* NbW3S8 (R-3m): rVV10 average DOS within approximately ±0.4 eV of the Fermi level 0.431 states/eV per atom, Hill-averaged shear modulus GH 29.56 GPa, Young's modulus (Voigt–Reuss–Hill average) 73.83 GPa, C11 158.0 GPa, C12 13.62 GPa, C13 19.38 GPa
* chalcopyrite CuBS2, +2% equibiaxial strain in (110): r2SCAN meta-GGA length of lattice vector a 5.012 Å, length of lattice vector c 9.223 Å, mass density 3.972 g cm⁻³, average distance from each atom to its closest neighbor 2.034 Å, d_min(B–first shell) 1.958 Å, maximum first-shell B–neighbour separation r_max 1.978 Å; vs experimental value: unstrained CuBS2 (I-42d): a = 5.044, c = 8.947 Å (powder X-ray diffraction)
* VRu3 (Pm-3m): SCAN V/N 13.1 Å^3/atom
* MgTaCu2 (Fm-3m, #225): PET-OMAD-S (machine-learned potential) longitudinal wave speed cL in a polycrystal 4.702 km/s, shear sound speed (polycrystalline) 2.457 km/s, Debye temperature from elastic constants 336.2 K
* AgAuAl2O4 (P-6m2, #187), superlattice, 1/1 stacking: DFT (PBEsol) harmonic average of the effective mass of holes over crystal directions 0.434 m0, Hill-averaged shear modulus GH 68.26 GPa, Young's modulus (Voigt–Reuss–Hill average) 182.0 GPa, max. Γ phonon freq. (computed cell) 776.2 1/cm, Poisson's ratio νH in the Hill approximation 0.333
* AgTeF6 (Fm-3m, #225), (111)-plane biaxial strain: +2.4%, cell clamped out of plane: HSE06 hybrid DFT (remark: without LO-TO splitting) ω_max(Γ) 498 1/cm
* SrNb2O6 (strontium metaniobate) (Pbam, #55): DFT (PBEsol) Hill-averaged shear modulus GH 55.60 GPa, Young's modulus (Voigt–Reuss–Hill average) 145.0 GPa, max. Γ phonon freq. (computed cell) 851.0 1/cm, Poisson's ratio νH in the Hill approximation 0.304, longitudinal wave speed cL in a polycrystal 6.190 km/s, shear sound speed (polycrystalline) 3.284 km/s
* Ca2AgIn (P4/mmm): r2SCAN meta-GGA (remark: without LO-TO splitting) ω_max(Γ) 173 1/cm
* ZrTiSi2O8 (C222, #21): r2SCAN meta-GGA formation energy per atom -3.04 eV atom⁻¹
* Sr2ZnO2Br2 (C2/m), +1% biaxial strain in the (100) plane: HSE06 hybrid DFT calculated Eg 5.07 eV
* TiHfV2N4 (P3m1, #156): r2SCAN meta-GGA mass density 7.040 g cm⁻³, average distance from each atom to its closest neighbor 1.990 Å, length of lattice vector a 3.516 Å, length of lattice vector c 8.466 Å, mean Hf-site bond distance (CN = 5) 2.097 Å
* Mg2CdZn3S6 (P3m1): r2SCAN meta-GGA lowest q = 0 optical phonon frequency ν_opt (minus sign if imaginary) 31.56 1/cm, orientationally averaged electronic relative permittivity εr,∞ 4.802, directionally averaged long-wavelength refractive index 2.191, ne − no 0.002
* Na2LiInBr4Cl2 (P1, #1): DFT (PBEsol) formation energy per atom -1.46 eV atom⁻¹
* InAlBi2 (P-4m2, #115): DFT-LDA V/N 33.6 Å^3/atom
* RaSrPd2O6 (P3m1, #156): DFT-LDA orientationally averaged electronic relative permittivity εr,∞ 5.613, directionally averaged long-wavelength refractive index 2.369
* Ti6Nb4CoPd (I4/mmm), +0.5% biaxial strain in the (110) plane: HSE06 hybrid DFT average DOS within approximately ±0.4 eV of the Fermi level 1.019 states/eV per atom, E_strained − E_unstrained -0.161 meV/atom, ⟨σ∥⟩ (tension positive) -0.545 GPa
* TeSe2 (C2): RPA@r2SCAN formation energy per atom -0.01 eV atom⁻¹
* MoSnS2Se2 (P-6m2, #187): BEEF-vdW (remark: doubtful: it relaxed to a cell whose proportions differ from the given one's by over 8%; without LO-TO splitting) ω_max(Γ) 411 1/cm
* CsSrTlCl6 (P312, #149): DFT (PBEsol) lowest q = 0 optical phonon frequency ν_opt (minus sign if imaginary) 15.83 1/cm, orientationally averaged electronic relative permittivity εr,∞ 2.717, directionally averaged long-wavelength refractive index 1.648, ne − no -0.084
* Zr3C2 (R3m, #160): v2-sregTM average DOS within approximately ±0.2 eV of the Fermi level 0.585 states/eV per atom
* CaAuC2 (Amm2, #38): r2SCAN meta-GGA formation energy per atom 0.13 eV atom⁻¹
* Ta2Ru (P-3m1): HSE06 hybrid DFT (remark: doubtful: it includes the strain energy of another functional's geometry) energy relative to the I4/mmm phase -1.80 meV/atom
* TiRhAl6 (P4/mmm): HSE06 hybrid DFT (remark: without LO-TO splitting) ω_max(Γ) 368 1/cm
* CaCuTeF (P4/nmm, #129), (001)-plane biaxial strain: +1.5%, cell clamped out of plane: r2SCANh calculated Eg 2.71 eV
* MgRh5 (P-62m, #189), -1% equibiaxial strain in (0001): r2SCAN+D3(BJ) average DOS within approximately ±0.2 eV of the Fermi level 1.107 states/eV per atom, E_strained − E_unstrained 3.918 meV/atom, ⟨σ∥⟩ (tension positive) -4.492 GPa
* InSb3STe2Se3 (Cm, #8): HISS+SOC (remark: doubtful: it includes the strain energy of another functional's geometry) enthalpy of mixing ΔH_mix from the Cm end members InSb3STe5 and InSb3SSe5 0.132 meV/atom
* TiNbNi (I4mm, #107): r2SCAN meta-GGA average DOS within approximately ±0.2 eV of the Fermi level 0.721 states/eV per atom, Fermi-surface average of vF 3.296 10⁵ m/s, direction-averaged ωp 4.022 eV, basal-plane Drude plasma energy ħω_p 4.076 eV, ħω_p,c 3.911 eV, orientationally averaged ρλ figure of merit 12.51 10⁻¹⁶ Ω m²
* TaIrSi (F-43m, #216), uniaxial [111] strain of -4.5%, laterally clamped: DFT (PBEsol) lowest q = 0 optical phonon frequency ν_opt (minus sign if imaginary) 214.9 1/cm
* Na2AcLuSe4 (P2/m, #10): SevenNet-0 (machine-learned potential) formation energy per atom -1.70 eV atom⁻¹
* CaLa2SbN (P4/mmm, #123): DFT (PBEsol) C33 125.5 GPa, C44 45.78 GPa, direction-averaged ωp 4.340 eV, basal-plane Drude plasma energy ħω_p 4.290 eV, ħω_p,c 4.439 eV, orientationally averaged ρλ figure of merit 14.23 10⁻¹⁶ Ω m²
* CsCaSb (P4/nmm, #129): DFT (PBEsol) formation energy per atom -0.84 eV atom⁻¹
* ZrIrNiSi2 (I-4m2, #119): r2SCAN meta-GGA (remark: without LO-TO splitting) ω_max(Γ) 536 1/cm